{"compound": "CsSbTeO₆", "space_group": "P312, trigonal", "method": "r²SCAN", "orientationally averaged effective hole mass (harmonic average) [m_0]": 2.608}
{"compound": "InCuSr₂O₃Te", "space_group": "P4/nmm, tetragonal", "method": "HSE", "density [g/cm^3]": 6.090, "average nearest-neighbor distance [Å]": 2.325, "unit cell dimension a [Å]": 4.178, "unit-cell parameter c [Å]": 16.53, "Te-site bond length averaged over the 4 nearest neighbours [Å]": 2.656}
{"compound": "cadmium metastannate (CdSnO₃)", "space_group": "R3c, rhombohedral", "expt.": "CdSnO3 (perovskite): band gap 3.0 eV", "method": "DD-r2SCANH", "computed band gap [eV]": 3.36}
{"compound": "mercury(II) selenide (HgSe)", "space_group": "P3₂21, trigonal", "system": "uniaxial strain ε = -1.5% along [11̄00]", "expt.": "unstrained HgSe (F-43m): highest zone-centre phonon 133 cm⁻¹ (90 K, Raman scattering)", "method": "GGA-PBEsol", "remark": "without LO-TO splitting", "highest phonon wavenumber at q = 0 (without LO–TO splitting) [cm^-1]": 211}
{"compound": "SnCa₃Se₄", "space_group": "P4/mmm, tetragonal", "system": "under biaxial strain of -1.6% in the (001) plane", "method": "AM05", "ΔE vs. the undeformed cell [meV per atom]": 5.993, "average in-plane stress (σ_xx + σ_yy)/2 (tensile > 0) [GPa]": -2.393}
{"compound": "Sc₂ZnO", "space_group": "R3m, rhombohedral", "method": "mBEEF", "computed band gap [eV]": 0.00}
{"compound": "Au₉Pt₂Li", "space_group": "P3̄m1, trigonal", "method": "r²SCAN", "wavenumber of the lowest-lying optical phonon at the Brillouin zone centre (negative if imaginary) [cm^-1]": 36.16}
{"compound": "magnesium indate (MgIn₂O₄)", "space_group": "Cmcm, orthorhombic", "method": "r²SCAN", "volume [Å³ per atom]": 11.7}
{"compound": "PdSrH₂", "space_group": "R3̄m, rhombohedral", "method": "r²SCAN", "remark": "without LO-TO splitting", "highest phonon wavenumber at q = 0 (without LO–TO splitting) [cm^-1]": 1868}
{"compound": "PdIrHfSc", "space_group": "F4̄3m, cubic", "method": "MACE-MPA-0 (machine-learned potential)", "volume [Å³ per atom]": 17.7}
{"compound": "CsRbK2ZnP2", "space_group": "R3m", "method": "r²SCAN", "volume [Å³ per atom]": 37.8}
{"compound": "AgYS₂", "space_group": "P2₁2₁2₁, orthorhombic", "method": "GGA-PBEsol", "volume [Å³ per atom]": 21.2}
{"compound": "Rb2PbCd2S4", "space_group": "C2/m", "method": "HLE17", "CBM effective mass [m_0]": 0.63}
{"compound": "magnesium germanium nitride (MgGeN₂)", "space_group": "I4̄2d, tetragonal", "system": "external pressure of 3 GPa", "expt.": "MgGeN2 (Pna21): band gap 4.28 eV (film, optical transmittance)", "method": "HSE", "computed minimum direct band gap [eV]": 4.112}
{"compound": "Ru₂W₂Ta", "space_group": "I4/mmm, tetragonal", "method": "HSE", "density of states N(E) averaged over approximately E_F ± 0.2 eV [states/eV per atom]": 0.697}
{"compound": "In₂BiCsBr₆", "space_group": "R3, rhombohedral", "method": "HSE", "computed band gap [eV]": 3.06}
{"compound": "stibnite (antimony(III) sulfide)", "expt.": "band gap 1.7 eV (orthorhombic stibnite, single crystal, optical absorption)", "method": "optB88-vdW", "computed band gap [eV]": 1.22}
{"compound": "SnBe₂SiP₄", "space_group": "I4̄, tetragonal", "method": "r²SCAN", "formation energy from the elements [eV per atom]": -0.36}
{"compound": "Cs2SnHgBr6", "space_group": "R-3", "method": "HSE", "computed band gap [eV]": 0.83}
{"compound": "Sn₃Co₆Zr₂Hf", "space_group": "Immm, orthorhombic", "method": "PET-OMat-S (machine-learned potential)", "incompressibility [GPa]": 145}
{"compound": "Pt₂Te₂Cl₃F", "space_group": "P1, triclinic", "method": "rVV10", "mean nearest-neighbor distance d_NN(F) [Å]": 2.208}
{"compound": "Cd₂PdRb₂Cl₈", "space_group": "C2/m, monoclinic", "method": "mBEEF", "remark": "doubtful", "CBM effective mass [m_0]": 4.09}
{"compound": "ordered Ge₀.₅Si₂.₅N₄", "space_group": "F4̄3m, cubic", "system": "external pressure of 6 GPa", "method": "PET-OMAD-S (machine-learned potential)", "lattice thermal conductivity at room temperature, averaged over x, y and z [W m⁻¹ K⁻¹]": 93.45, "direction-averaged lattice contribution to the thermal conductivity at room temperature with every element isotopically pure [W m⁻¹ K⁻¹]": 101.5}
{"compound": "Al₃CuRh₂", "space_group": "P4/mmm, tetragonal", "method": "LDA", "density of states N(E) averaged over approximately E_F ± 0.4 eV [states/eV per atom]": 0.250}
{"compound": "cubic barium silicide", "system": "under biaxial strain of +1% in the (111) plane", "expt.": "unstrained BaSi2 (orthorhombic): band gap 1.3 eV (polycrystal, resistivity vs temperature)", "method": "HSE", "computed band gap [eV]": 0.38}
{"compound": "AuNa₄Br₂Cl", "space_group": "P2/m, monoclinic", "method": "LDA", "orientationally averaged effective hole mass (harmonic average) [m_0]": 0.632}
{"compound": "YNiZn4", "space_group": "R3m", "system": "on the lattice of YPdZn4", "method": "SevenNet-l3i5 (machine-learned potential)", "remark": "without LO-TO splitting", "highest phonon wavenumber at q = 0 (without LO–TO splitting) [cm^-1]": 233}
{"compound": "Ba2Ta2Se2OF2", "space_group": "I4/mmm", "method": "MACE-MPA-0 (machine-learned potential)", "remark": "without LO-TO splitting", "highest phonon wavenumber at q = 0 (without LO–TO splitting) [cm^-1]": 388}
{"compound": "Na2LiInBr4Cl2", "space_group": "P1", "method": "vdW-DF-cx", "remark": "doubtful: it includes the strain energy of another functional's geometry", "mixing enthalpy with respect to R3 Na₂LiInBr₆ and R3 Na₂LiInCl₆ [meV per atom]": 0.295}
{"compound": "Sr2CaO3", "space_group": "P-3m1", "method": "GGA-PBEsol", "orientationally averaged effective hole mass (harmonic average) [m_0]": 0.807, "isotropic shear modulus μ (Hill approximation) [GPa]": 63.86, "E_VRH [GPa]": 157.8, "C11 [GPa]": 179.8, "C12 [GPa]": 57.58}
{"compound": "HgCd₂MgS₂Se₂", "space_group": "Pm, monoclinic", "method": "BLYP", "CBM effective mass [m_0]": 0.08}
{"compound": "Al₂LiHf₃", "space_group": "P4/mmm, tetragonal", "method": "LDA", "formation energy from the elements [eV per atom]": -0.13}